CdSeMoO6, two-dimensional structure, +1.5% biaxial strain in its plane; CHGNet 0.3.0 (machine-learned potential); energy relative to the unstrained structure: 2.048 meV per atom; mean normal membrane stress (tension positive): 1.365 N/m
chromium iron oxide CrFe3O6 (space group No. 146); DFT (PBE); electronic DOS in a window of about ±0.2 eV centered on the Fermi energy: 0.609 states/eV per atom; spin polarization near the Fermi level: -7.04 %; largest single-site spin moment (m_max): 3.666 μB
Cu9InSnSb (space group P4mm); DFT (PBE); crystallographic density D_x: 8.731 g/cm^3; avg. NN distance r_NN: 2.736 Å; lattice constant a: 3.878 Å; unit cell dimension c: 11.73 Å; average nearest-neighbor distance at the 12-coordinate Cu site: 2.749 Å
wurtzite indium nitride, +1% biaxial strain in the (11-20) plane, other dimensions held; GFN1-xTB (tight binding); lowest zone-center optical phonon frequency (negative if imaginary): 68.69 cm^-1
cubic cesium lead fluoride, +0.75% uniaxial strain along [001]; DFT (PBEsol); crystallographic density D_x: 5.918 g/cm^3; avg. NN distance r_NN: 2.602 Å; minimum first-shell distance around Pb: 2.399 Å; largest Pb–ligand distance in the first coordination shell: 2.420 Å; average Poisson strain: -0.132 % [measured: unstrained CsPbF3 (Pm-3m): density 6 g/cm³]
V-Fe-Co-Ni compound VFeCoNi (space group No. 47); SevenNet-0 (machine-learned potential) (remark: without LO-TO splitting); highest optical phonon frequency at Γ: 232 cm^-1
La-Al compound La3Al (space group No. 221); DFT-LDA; electronic DOS in a window of about ±0.2 eV centered on the Fermi energy: 1.240 states/eV per atom
alpha-titanium (space group No. 194); PET-OMat-S (machine-learned potential); C44: 45.93 GPa; VRH Poisson's ratio: 0.271; polycrystalline P-wave velocity: 6.375 km s⁻¹; polycrystalline shear wave velocity: 3.572 km s⁻¹; θ_D from elastic constants: 457.5 K [measured: C44 47 GPa (hcp alpha, single crystal, ultrasonic), Poisson's ratio 0.345 (polycrystal), longitudinal speed of sound 5.99 km/s (298 K), transverse speed of sound 3.12 km/s, Debye temperature 430 K (approximate value)]
MgY2GeS6 (space group No. 187); DFT (PBEsol); volume: 22.8 A^3/atom
HfO2 (space group P42/nmc), -2% biaxial strain in the (001) plane; DFT (PBE) (remark: doubtful); total (electronic + ionic) dielectric constant: 57.4 [measured: HfO2 (phase not stated): static permittivity 25 (gate dielectric)]
magnesium cadmium zinc oxide Mg2CdZn3O6 (space group No. 146), +2.4% uniaxial strain along [0001]; DFT (PBEsol); lowest zone-center optical phonon frequency (negative if imaginary): 80.52 cm^-1
rutile-type cobalt(II) fluoride, +0.8% biaxial strain in the (001) plane; DFT (PBEsol); lowest zone-center optical phonon frequency (negative if imaginary): 80.73 cm^-1